Calculated properties

formula, space group, case, method, remark, result, experiment
TaNi2In, "Fm-3m, no. 225", -, LDA, -, bulk modulus 213 GPa, -
ordered Sn0.5Ge0.5S0.25Se0.75, "R3m, no. 160", uniaxially strained by +0.75% along [11-20], r²SCAN, -, volume per atom 25.3 A^3/atom, -
Zn2In3, P-3m1, -, r²SCAN, -, theoretical bandgap energy 0.00 eV, -
Ba3Sc2O6, I4/mmm, -, HSE06, -, theoretical lowest direct band-gap energy E_dir 3.438 eV, -
MnGaSn, I4mm, +1% biaxial strain in the (001) plane, HISS, -, magnetization M 0.00 μ_B/atom, -
ordered Mg0.25Cd0.25Hg0.25Zn0.25O, "Cm, no. 8", -, PBEsol, -, volume per atom 14.0 A^3/atom, -
Ta4CuNi2, Cmmm, -, SevenNet-l3i5 (machine-learned potential), -, volume per atom 15.0 A^3/atom, -
Al4NiZn3, "P4/mmm, no. 123", -, BEEF-vdW, -, theoretical bandgap energy 0.00 eV, -
ordered Mg0.2Cd0.8Te, "I-4m2, no. 119", -, LDA, -, volume per atom 33.5 A^3/atom, -
MnCoF6, "R-3, no. 148", -, revPBE0, not the ground state, volume per atom 13.2 A^3/atom, -
Li4Al3, "Immm, no. 71", -, PBEsol, -, average DOS within approximately ±0.2 eV of the Fermi level 0.332 states/eV per atom, -
Sc2HfP2, "Immm, no. 71", -, MACE-MPA-0 (machine-learned potential), -, E_f -1.05 eV/atom, -
MgYPt4, "F-43m, no. 216", -, PBEsol, -, theoretical bandgap energy 0.00 eV, -
MgGeAs2, "I-42d, no. 122", -, LDA, -, volume per atom 24.0 A^3/atom, -
B2 FeSi, -, +2% biaxial strain parallel to (110), CHGNet 0.3.0 (machine-learned potential), without LO-TO splitting, highest Γ-point phonon frequency 145 1/cm, "unstrained FeSi (cubic B20, P213): highest zone-centre phonon 454 cm⁻¹ (single crystal, 4 K, far-infrared reflectivity)"
YAgSSe, "R-3m, no. 166", -, r²SCAN+D3(BJ)-ATM, -, E_f -1.50 eV/atom, -
K2NaLiTe2, P-4m2, -, PET-OMat-S (machine-learned potential), -, volume per atom 33.4 A^3/atom, -
V5Ag, Cmmm, -, optB86b-vdW, -, average DOS within approximately ±0.2 eV of the Fermi level 0.963 states/eV per atom, -
4H-Ag, "P6_3/mmc, no. 194", -1% biaxial strain parallel to (0001), LDA, without LO-TO splitting, highest Γ-point phonon frequency 189 1/cm, -
ordered Mg0.25Zn0.75Se0.25Te0.75, "R3m, no. 160", -, mBJ, -, directionally averaged hole effective mass (harmonic mean) 0.381 m_0, -
NaAlAsH, "P6_3mc, no. 186", -, LDA, -, directionally averaged hole effective mass (harmonic mean) 0.661 m_0, -
B3N2As, "I-4m2, no. 119", under 7.5 GPa, GFN1-xTB (tight binding), -, volume per atom 8.0 A^3/atom, -
V6RuMo, "P4/mmm, no. 123", -, PET-OMAD-S (machine-learned potential), without LO-TO splitting, highest Γ-point phonon frequency 307 1/cm, -
SrMgCo2Si2, "P-3m1, no. 164", -, PBEsol, -, transverse elastic wave velocity in the polycrystal 3.509 km s⁻¹; Debye temperature (elastic) 451.4 K, -